Calculated properties

compound, space group, method, atomic volume [Å³ per atom], measured
Au6AgIn3, "P21/m, monoclinic", PBEsol, 20, -
Ca3Mg2In3, "Immm, orthorhombic", PET-OMat-S (machine-learned potential), 27, -
MgCd2Cu, "Fmmm, orthorhombic", SevenNet-l3i5 (machine-learned potential), 18, -
Mg3RuRh2Sn3, "P-62m, hexagonal", r2SCAN, 18, -
ZnN6, "C2, monoclinic", PET-OMAD-S (machine-learned potential), 14, -
ScPdP, "Pnma, orthorhombic", PBEsol, 15, -
ZrTi2Pt2NiGe3, "Cm, monoclinic", MACE-MPA-0 (machine-learned potential), 18, -
Al2Se3, Cmc21, optB88-vdW, 23, Al2Se3 (Cc): volume = 24.63 Å³/atom (diffraction)
Po2Bi2S, "R-3m, rhombohedral", PET-MAD-S 1.6+D3(BJ) (machine-learned potential), 32, -
TaTiCoRu5, "Pm, monoclinic", r2SCAN, 14, -
Os4Sb4Te3S, "P1, triclinic", r2SCAN, 22, -
Ti4GeC2S, "Amm2, orthorhombic", PBEsol, 13, -
HfZr2PtAu2Al3, Amm2, PBEsol, 18, -
MnNi3Zn2, "P-3m1, trigonal", PBEsol, 11, -
AsP3Te6, "Cm, monoclinic", r2SCAN+D3(BJ), 27, -
Cu3AgCd2Ge2Te8, "C2, monoclinic", r2SCAN, 29, -